DFT results

Compound, Space group, System, Functional, Remark, Result, experimental value
GdUH2I4, P-6m2, at 600 K, r2SCAN+rVV10, -, lattice thermal conductivity 2.4 W/(m K); isotopically pure lattice thermal conductivity 2.4 W/(m K); lattice thermal conductivity in 100 nm grains 1.8 W/(m K); lattice thermal diffusivity 1.7 mm²/s; isochoric heat capacity 1.38 MJ/(m³ K); heat capacity weighted anharmonic linewidth percent of frequency 5.5, -
BaAgAs, "P6_3/mmc, hexagonal", at 300 K, r2SCAN+rVV10, -, lattice thermal conductivity (a) 3.6 W/(m K); lattice thermal conductivity (b) 3.6 W/(m K); lattice thermal conductivity (c) 2.9 W/(m K), -
NbO2, "P-1, triclinic", at 300 K, DFT-r2SCAN, "metallic, and in good metals electrons carry most of the heat; the lattice part leaves out scattering by electrons, so may be too high", lattice thermal conductivity 7.8 W/(m K); isotopically pure lattice thermal conductivity 7.8 W/(m K); lattice thermal conductivity in 100 nm grains 5.3 W/(m K); lattice thermal diffusivity 3.1 mm²/s; isochoric heat capacity 2.48 MJ/(m³ K); heat capacity weighted anharmonic linewidth percent of frequency 1.9, "NbO2 (I41/a): thermal conductivity 2.9 W/(m K) (film, 52 nm, along c, 295 K, time-domain thermoreflectance)"
α-VTeO4, P21/c, at 600 K, r2SCAN+U+rVV10, -, lattice thermal conductivity (a) 1.9 W/(m K); lattice thermal conductivity (b) 2.3 W/(m K); lattice thermal conductivity (c) 4.6 W/(m K), -